{"compound": "CaF2", "space_group": "Pnma", "method": "HSE06", "calculated VBM–CBM gap [eV]": 9.9, "expt.": "CaF2 (Fm-3m): band gap = 12.1 eV"}
{"compound": "rhombohedral Ca4TeSe3", "space_group": "R3m", "method": "r2SCAN+rVV10", "calculated VBM–CBM gap [eV]": 2.8}
{"compound": "orthorhombic K2CuNbS4 (potassium copper niobium sulfide)", "space_group": "Fddd", "method": "DD-r2SCANH with spin-orbit coupling", "calculated VBM–CBM gap [eV]": 3.7}
{"compound": "trigonal Cu2SiSe3", "space_group": "P3_1", "method": "HSE06", "calculated VBM–CBM gap [eV]": 1.3}
{"compound": "Cs2RuO4", "space_group": "Pnma", "method": "HSE06", "calculated VBM–CBM gap [eV]": 2.7}
{"compound": "chalcopyrite CdGeAs2", "space_group": "I-42d", "method": "HSE06+D3", "calculated VBM–CBM gap [eV]": 0.7, "expt.": "band gap = 0.53 eV"}
{"compound": "In2TiF6", "space_group": "P-3m1", "method": "HSE06+D3", "calculated VBM–CBM gap [eV]": 4.6}
{"compound": "Ag2Se", "space_group": "P212121", "method": "HSE06", "calculated VBM–CBM gap [eV]": 0.0, "expt.": "band gap = 0.08 eV (293 K)"}
{"compound": "hexagonal CsSrLaF6 (cesium strontium lanthanum fluoride)", "space_group": "P-6", "method": "PBE0", "calculated VBM–CBM gap [eV]": 9.5}
{"compound": "monoclinic La2Mo3O12 (lanthanum molybdenum oxide)", "space_group": "C2/c", "method": "r²SCAN", "calculated VBM–CBM gap [eV]": 4.0, "expt.": "band gap = 3.6 eV (crystalline La2Mo3O12 with isolated MoO4 tetrahedra, powder, diffuse reflectance)"}
{"compound": "orthorhombic Ca2PbO4 (calcium lead oxide)", "space_group": "Pbam", "method": "an optimally tuned hybrid with spin-orbit coupling", "calculated VBM–CBM gap [eV]": 3.2, "expt.": "optical gap = 2.94 eV (from a Tauc plot, at an unstated temperature, by diffuse reflectance, on a powder)"}
{"compound": "Mg2SiO4", "space_group": "Cmc21", "method": "HSE06", "calculated VBM–CBM gap [eV]": 6.8, "expt.": "Mg2SiO4 (forsterite, Pnma): band gap = 8.8 eV"}
{"compound": "orthorhombic CaLu2O4 (calcium lutetium oxide)", "space_group": "Cmcm", "method": "HSE06", "calculated VBM–CBM gap [eV]": 4.8}
{"compound": "InPF6", "space_group": "R-3", "method": "HSE06", "calculated VBM–CBM gap [eV]": 5.8}
{"compound": "Ag2HgSiTe2Se2", "space_group": "C2", "method": "HSEsol", "calculated VBM–CBM gap [eV]": 0.8}
{"compound": "K2Ga4O7", "space_group": "P-31m", "method": "PBE0", "calculated VBM–CBM gap [eV]": 5.6}
{"compound": "orthorhombic TiGeO4", "space_group": "Cmmm", "method": "HSE06", "calculated VBM–CBM gap [eV]": 2.9}
{"compound": "monoclinic WY2O6", "method": "DD-r2SCANH with spin-orbit coupling", "calculated VBM–CBM gap [eV]": 5.6}
{"compound": "Ti5Ge2C3", "space_group": "R-3m", "method": "r²SCAN", "calculated VBM–CBM gap [eV]": 0.0}
{"compound": "cubic Rb2KAlF6 (rubidium potassium aluminum fluoride)", "space_group": "Fm-3m", "method": "HSE06", "calculated VBM–CBM gap [eV]": 8.9}
{"compound": "tetragonal CuZn2AlS4 (copper zinc aluminum sulfide)", "space_group": "I-4", "method": "HSE06", "calculated VBM–CBM gap [eV]": 3.1}
{"compound": "orthorhombic Cd4SeS3", "space_group": "Pmn2_1", "method": "HSE06", "calculated VBM–CBM gap [eV]": 2.0}
{"compound": "tetragonal PbBe2SiAs4", "space_group": "I-4", "method": "HSE06", "calculated VBM–CBM gap [eV]": 0.3}
{"compound": "orthorhombic Ca3Sn2O7 (calcium tin oxide)", "space_group": "Cmc2_1", "method": "TASK", "calculated VBM–CBM gap [eV]": 4.4}